{"compound": "CdCl2-type NiCl₂", "system": "-4.5% biaxial strain in the (0001) plane", "method": "PBE+D3(BJ)", "length of lattice vector a [Å]": 3.293, "unit-cell edge length c [Å]": 17.61, "crystal density [g/cm³]": 3.903, "avg. NN distance rNN [Å]": 2.348, "shortest Ni nearest-neighbour distance [Å]": 2.348, "maximum first-shell bond length around nickel [Å]": 2.348, "experiment": "unstrained NiCl2 (R-3m): a = 3.483, c = 17.4 Å (diffraction), density = 3.51 g/cm³ (298 K)"}
{"compound": "rhombohedral Ti₄MgO₈", "space_group": "#166", "method": "PBEsol", "length of lattice vector a [Å]": 5.955, "unit-cell edge length c [Å]": 14.08, "crystal density [g/cm³]": 3.962, "avg. NN distance rNN [Å]": 1.995, "shortest Mg nearest-neighbour distance [Å]": 2.137, "maximum first-shell bond length around magnesium [Å]": 2.137}
{"compound": "triclinic W₂NiLi₂O₈", "space_group": "#2", "system": "-1% biaxial strain in the (010) plane", "method": "PBEsol", "length of lattice vector a [Å]": 4.835, "lattice parameter b [Å]": 5.561, "unit-cell edge length c [Å]": 5.737, "crystal density [g/cm³]": 7.247, "avg. NN distance rNN [Å]": 1.871, "shortest Ni nearest-neighbour distance [Å]": 1.985, "experiment": "W2NiLi2O8 (P-1): a = 4.903, b = 5.597, c = 5.836 Å (powder XRD, on the paper's own axes)"}
{"compound": "trigonal GePbCSn", "space_group": "#156", "system": "at 4 GPa", "method": "rev-vdW-DF2", "length of lattice vector a [Å]": 3.549, "unit-cell edge length c [Å]": 15.85, "crystal density [g/cm³]": 7.886, "avg. NN distance rNN [Å]": 2.418, "shortest C nearest-neighbour distance [Å]": 2.127, "maximum first-shell bond length around carbon [Å]": 2.247}
{"compound": "trigonal PtLi₂C₂", "space_group": "#164", "system": "+0.5% uniaxial strain along [11-20]", "method": "r2SCAN", "remark": "doubtful", "length of lattice vector a [Å]": 3.830}
{"compound": "trigonal MnMoP₂", "space_group": "#164", "method": "PBE", "length of lattice vector a [Å]": 3.229, "unit-cell edge length c [Å]": 6.006, "crystal density [g/cm³]": 6.517, "avg. NN distance rNN [Å]": 2.358}
{"compound": "Cd3S2Se", "space_group": "P3m1", "method": "PBEsol", "length of lattice vector a [Å]": 4.182, "unit-cell edge length c [Å]": 10.26, "crystal density [g/cm³]": 5.132, "avg. NN distance rNN [Å]": 2.542}
{"compound": "orthorhombic VNbTi₂O₈", "space_group": "#47", "system": "-1% biaxial strain in the (001) plane", "method": "PBE", "length of lattice vector a [Å]": 2.947, "lattice parameter b [Å]": 6.540, "unit-cell edge length c [Å]": 6.675, "crystal density [g/cm³]": 4.743, "avg. NN distance rNN [Å]": 1.968, "shortest Nb nearest-neighbour distance [Å]": 1.992}
{"compound": "Sn₂TiS₃Se₃", "system": "nanosheet", "method": "r2SCAN", "length of lattice vector a [Å]": 6.423, "avg. NN distance rNN [Å]": 2.532, "out-of-plane distance between the outermost atoms [Å]": 2.944}
{"compound": "TlSe-type TlS", "system": "at 2 GPa", "method": "r2SCAN", "length of lattice vector a [Å]": 7.686, "unit-cell edge length c [Å]": 6.821, "crystal density [g/cm³]": 7.794, "avg. NN distance rNN [Å]": 2.749, "shortest Tl nearest-neighbour distance [Å]": 2.562, "maximum first-shell bond length around thallium [Å]": 3.410, "experiment": "TlS (I4/mcm) at ambient pressure: a = 7.79, c = 6.79 Å (powder X-ray diffraction at room temperature); TlS (tetragonal, I4/mcm) at ambient pressure: density = 7.62 g/cm³"}
{"compound": "trigonal CoIrNi", "space_group": "#156", "method": "PBEsol", "remark": "doubtful", "length of lattice vector a [Å]": 2.601, "unit-cell edge length c [Å]": 6.111, "crystal density [g/cm³]": 14.37, "avg. NN distance rNN [Å]": 2.481}
{"compound": "rhombohedral WNb₃HfC₅", "space_group": "#160", "system": "-1% biaxial strain in the (0001) plane", "method": "PBEsol", "length of lattice vector a [Å]": 3.122, "unit-cell edge length c [Å]": 38.80, "crystal density [g/cm³]": 10.67, "avg. NN distance rNN [Å]": 2.205, "shortest C nearest-neighbour distance [Å]": 2.163, "maximum first-shell bond length around carbon [Å]": 2.267}
{"compound": "tetragonal ZnAgZrC₂", "space_group": "#119", "system": "at 3 GPa", "method": "PBE", "length of lattice vector a [Å]": 4.019, "unit-cell edge length c [Å]": 11.50, "crystal density [g/cm³]": 5.159, "avg. NN distance rNN [Å]": 2.105, "shortest Zn nearest-neighbour distance [Å]": 2.167, "maximum first-shell bond length around zinc [Å]": 2.167}
{"compound": "rhombohedral ZrBaO₂F₂", "space_group": "#160", "method": "PBE", "length of lattice vector a [Å]": 3.900, "unit-cell edge length c [Å]": 20.47, "crystal density [g/cm³]": 5.514, "avg. NN distance rNN [Å]": 2.222}
{"compound": "orthorhombic Pb₈HgAu", "space_group": "#21", "system": "-3% biaxial strain in the (010) plane", "method": "PBE", "length of lattice vector a [Å]": 7.027, "lattice parameter b [Å]": 12.80, "unit-cell edge length c [Å]": 6.755, "crystal density [g/cm³]": 11.24, "avg. NN distance rNN [Å]": 3.005, "shortest Hg nearest-neighbour distance [Å]": 3.065}
{"compound": "trigonal ordered ZnSe₀.₅Te₀.₅", "space_group": "#156", "method": "LDA", "length of lattice vector a [Å]": 4.084, "unit-cell edge length c [Å]": 6.720, "crystal density [g/cm³]": 5.772, "avg. NN distance rNN [Å]": 2.460}
{"compound": "monoclinic ordered GeS₀.₂₅Se₀.₅Te₀.₂₅", "space_group": "#6", "method": "r2SCAN+rVV10", "length of lattice vector a [Å]": 4.569, "lattice parameter b [Å]": 3.849, "unit-cell edge length c [Å]": 11.05, "crystal density [g/cm³]": 5.195, "avg. NN distance rNN [Å]": 2.526, "lattice parameter β (conventional cell) [deg]": 90.43}
{"compound": "GeSi3O8", "space_group": "P3", "method": "PBEsol", "length of lattice vector a [Å]": 5.084, "unit-cell edge length c [Å]": 8.753, "crystal density [g/cm³]": 2.415, "avg. NN distance rNN [Å]": 1.626}
{"compound": "strontiofluorite (SrF₂)", "method": "PBEsol", "length of lattice vector a [Å]": 5.767, "crystal density [g/cm³]": 4.349, "avg. NN distance rNN [Å]": 2.497, "shortest F nearest-neighbour distance [Å]": 2.497, "maximum first-shell bond length around fluorine [Å]": 2.497, "experiment": "a = 5.8 Å (300 K), density = 4.24 g/cm³ (theoretical full density)"}
{"compound": "BaSrHfZrO6", "space_group": "P2/m", "system": "at 6 GPa", "method": "r2SCAN", "length of lattice vector a [Å]": 5.782, "lattice parameter b [Å]": 4.141, "unit-cell edge length c [Å]": 5.785, "crystal density [g/cm³]": 7.080, "avg. NN distance rNN [Å]": 2.191, "shortest O nearest-neighbour distance [Å]": 2.050}
{"compound": "tetragonal RuCo₂Sr₅O₁₀", "space_group": "#139", "method": "PBE+U", "length of lattice vector a [Å]": 5.218, "unit-cell edge length c [Å]": 18.46}
{"compound": "cubic Hg₃PO₄Cl", "space_group": "#198", "method": "PBEsol", "length of lattice vector a [Å]": 8.341, "crystal density [g/cm³]": 8.382, "avg. NN distance rNN [Å]": 1.916, "experiment": "a = 8.291 Å (diffraction)"}
{"compound": "rhombohedral Cd₆Se₅Te", "space_group": "#146", "system": "-1% uniaxial strain along [0001]", "method": "LDA", "length of lattice vector a [Å]": 7.479, "unit-cell edge length c [Å]": 20.91, "crystal density [g/cm³]": 5.887, "avg. NN distance rNN [Å]": 2.618, "shortest Se nearest-neighbour distance [Å]": 2.596, "maximum first-shell bond length around selenium [Å]": 2.634}
{"compound": "GaAlAsSb", "space_group": "R3m", "method": "PBEsol", "length of lattice vector a [Å]": 4.189, "unit-cell edge length c [Å]": 20.52, "crystal density [g/cm³]": 4.688, "avg. NN distance rNN [Å]": 2.516, "shortest Sb nearest-neighbour distance [Å]": 2.611, "maximum first-shell bond length around antimony [Å]": 2.644}
{"compound": "cubic SnCu₂Ag", "space_group": "#216", "method": "PBEsol", "length of lattice vector a [Å]": 6.275, "crystal density [g/cm³]": 9.507, "avg. NN distance rNN [Å]": 2.717}
{"compound": "Cd3Se3O10", "space_group": "P21", "method": "PBEsol", "length of lattice vector a [Å]": 8.392, "lattice parameter b [Å]": 5.375, "unit-cell edge length c [Å]": 10.74, "crystal density [g/cm³]": 5.314, "avg. NN distance rNN [Å]": 1.800, "lattice parameter β (conventional cell) [deg]": 108.7, "experiment": "a = 8.303, b = 5.338, c = 10.848 Å (diffraction, on the paper's own axes)"}
{"compound": "α-quartz SiO₂", "system": "-0.8% biaxial strain in the (0001) plane", "method": "PBE", "length of lattice vector a [Å]": 4.989, "unit-cell edge length c [Å]": 5.526, "crystal density [g/cm³]": 2.513, "avg. NN distance rNN [Å]": 1.625, "shortest Si nearest-neighbour distance [Å]": 1.625, "maximum first-shell bond length around silicon [Å]": 1.628, "experiment": "unstrained SiO2 (low quartz (α-quartz), P3121): a = 4.913 Å; unstrained SiO2 (α-quartz, P3221): density = 2.648 g/cm³ (calculated from cell)"}
{"compound": "YRu3Si2", "space_group": "P6/mmm", "system": "-1% biaxial strain in the (0001) plane", "method": "PBEsol", "length of lattice vector a [Å]": 5.436, "unit-cell edge length c [Å]": 3.651, "crystal density [g/cm³]": 7.968, "avg. NN distance rNN [Å]": 2.529, "shortest Si nearest-neighbour distance [Å]": 2.407, "maximum first-shell bond length around silicon [Å]": 2.407}
{"compound": "CuPt-ordered In₀.₅Ga₀.₅Sb", "space_group": "#160", "system": "-1.5% biaxial strain in the (0001) plane", "method": "PBE", "length of lattice vector a [Å]": 4.478, "unit-cell edge length c [Å]": 22.48, "crystal density [g/cm³]": 5.463, "avg. NN distance rNN [Å]": 2.726, "shortest Sb nearest-neighbour distance [Å]": 2.688, "maximum first-shell bond length around antimony [Å]": 2.863}
{"compound": "orthorhombic Sn₉Ni₃Tb₂", "space_group": "#63", "method": "PBE", "length of lattice vector a [Å]": 14.05, "lattice parameter b [Å]": 7.851, "unit-cell edge length c [Å]": 11.46}
{"compound": "trigonal GaScCu₂O₄", "space_group": "#164", "system": "at 3 GPa", "method": "PBEsol", "length of lattice vector a [Å]": 3.065, "unit-cell edge length c [Å]": 11.37, "crystal density [g/cm³]": 5.491, "avg. NN distance rNN [Å]": 1.875, "average distance from the Sc site to its 6 nearest neighbors [Å]": 2.067}
{"compound": "NaV3NbO9", "space_group": "Pmn21", "method": "PBE+U", "length of lattice vector a [Å]": 3.860, "lattice parameter b [Å]": 6.357, "unit-cell edge length c [Å]": 14.99}